DFT results

Crystal, Symmetry, Functional, Bulk elastic modulus [GPa], experiment
tetragonal TbScTe, No. 129, GGA-PBEsol, 75, -
monoclinic SiSb, No. 12, r2SCAN+D4, 26, -
zinc-blende InP, F-43m, r2SCAN+rVV10, 71, bulk modulus 71 GPa (from measured elastic constants)
cubic Zn₃BeTe₄, No. 215, r2SCAN+rVV10, 54, -